{"formula": "h-BN", "xc": "PBE", "electron effective mass [m_e]": 0.53}
{"formula": "Sr2HfPbO6", "sg": "Pmm2", "xc": "PBEsol", "electron effective mass [m_e]": 0.27}
{"formula": "Cd2HgZnS4", "sg": "P3m1", "xc": "PBE", "electron effective mass [m_e]": 0.10}
{"formula": "ordered Sc0.25Al0.75N", "sg": "Cm", "case": "+1% biaxial strain parallel to (100)", "xc": "r2SCAN", "electron effective mass [m_e]": 0.34}
{"formula": "Pb2ZrSnO6", "sg": "R3m", "case": "7.5 GPa", "xc": "LDA", "electron effective mass [m_e]": 0.32}
{"formula": "WSSe", "sg": "P-6m2", "case": "+1% biaxial strain parallel to (0001)", "xc": "PBE+D3(BJ)", "electron effective mass [m_e]": 0.43}
{"formula": "Na2H8AsPO10", "sg": "Pm", "xc": "PBEsol", "electron effective mass [m_e]": 0.67}
{"formula": "1T-HfS2", "xc": "LDA", "electron effective mass [m_e]": 0.52}
{"formula": "Sc5AlN6", "sg": "R3", "case": "using the Ga5AlN6 cell parameters", "xc": "PBEsol", "electron effective mass [m_e]": 1.62}
{"formula": "Ga2Al2P3As", "sg": "Pm", "xc": "PBE+D3(BJ)", "electron effective mass [m_e]": 0.36}
{"formula": "SiC", "sg": "P-6m2", "case": "uniaxial strain ∥ [1-100]: +2%, transverse dimensions constant", "xc": "rev-vdW-DF2", "electron effective mass [m_e]": 0.37, "measured": "unstrained SiC (α, P63mc): electron mass = 0.6 m_e (averaged effective mass)"}
{"formula": "B4 MgSe", "case": "+3.6% shear deformation between [0001] and [11-20]", "xc": "LDA", "electron effective mass [m_e]": 0.18}
{"formula": "MnCl2", "case": "2D slab", "xc": "PBE", "electron effective mass [m_e]": 1.46}
{"formula": "Ti3Si5C8", "sg": "P-4", "xc": "rSCAN", "electron effective mass [m_e]": 0.68}
{"formula": "Sn5MgO6", "sg": "P4mm", "xc": "LDA", "electron effective mass [m_e]": 0.32}
{"formula": "LaLuAl2O6", "sg": "I-42m", "xc": "PBE", "electron effective mass [m_e]": 0.73}
{"formula": "MgGeO2", "sg": "P4mm", "xc": "revTPSS", "electron effective mass [m_e]": 0.56}
{"formula": "tetragonal SrTiO3", "sg": "I4/mcm", "xc": "r2SCAN", "electron effective mass [m_e]": 0.65, "measured": "electron mass = 1.5 m_e (single crystal, quantum oscillations)"}
{"formula": "ordered Mg0.5Zn0.5Br2", "sg": "P2/m", "xc": "PBE+D3(BJ)", "electron effective mass [m_e]": 0.35}
{"formula": "4H-ZnS", "case": "-0.75% biaxial strain parallel to (0001)", "xc": "LDA", "electron effective mass [m_e]": 0.17, "measured": "unstrained ZnS (phase not stated): electron mass = 0.28 m_e (300 K)"}
{"formula": "ordered Ge0.25Si0.75", "sg": "Cm", "xc": "LDA", "remark": "doubtful", "electron effective mass [m_e]": 0.27}
{"formula": "ordered Li4Si0.5Ge0.5O4", "sg": "Amm2", "xc": "PBE", "electron effective mass [m_e]": 0.65}
{"formula": "AuCuO4Cl2", "case": "sheet", "xc": "PBE", "electron effective mass [m_e]": 1.35}
{"formula": "PbTiO4", "sg": "Cmmm", "xc": "LDA", "electron effective mass [m_e]": 0.29}